DFT results

[B3LYP] Ir2S3 (Pbcn): unit cell dimension a = 8.613 Å, lattice constant b = 6.102 Å, c-axis lattice parameter = 6.254 Å
[r2SCAN] Ba3Bi2TeO9 (P-3c1): unit cell dimension a = 6.212 Å, c-axis lattice parameter = 14.819 Å [experimental value: a = 6.183, c = 14.864 Å (diffraction)]
[r2SCANh] monoclinic NiP2: computed direct band gap = 1.19 eV [experimental value: band gap 0.5 eV (monoclinic, polycrystal, thermal gap extrapolated to 0 K, resistivity vs temperature)]
[HSE06+D3] tetragonal BaWO4: computed direct band gap = 6.48 eV